First-principles data

Si (C2/m) / PET-OMAD-S (machine-learned potential) / Debye characteristic temperature from elastic data 553.2 K [measured: Si (phase not stated): Debye temperature 645 K (low-temperature value)]
MgCdCl4, sheet / PBE+D3 (remark: without LO-TO splitting) / highest-frequency Γ mode without LO–TO splitting 340 cm^-1
Ca2NiWO6 (Fm-3m) / LDA+U (remark: doubtful) / directionally averaged hole effective mass (harmonic mean) 0.597 m_e
TiHfPb2O6 (#99) / PBEsol+U / B0 125 GPa
tungsten monophosphide (#187) / vdW-DF-C09 / cell volume per atom 14.5 A^3/atom [measured: WP (Pnma): volume 14.39 Å³/atom (diffraction)]
AuInSb2 (#156) / PBE / elastic stiffness constant C13 40.83 GPa / elastic stiffness constant C33 75.44 GPa / elastic stiffness constant C44 7.22 GPa / Poisson's ratio νH in the Hill approximation 0.448 / aggregate compressional wave velocity VP 2.645 km s⁻¹ / transverse elastic wave velocity in the polycrystal 0.809 km s⁻¹
BiSbSe4 (#63) / PBEsol / computed Eg 0.00 eV
gallium(II) telluride, 2D sheet, on the lattice of GaSe / PBE / electron effective mass 0.28 m_e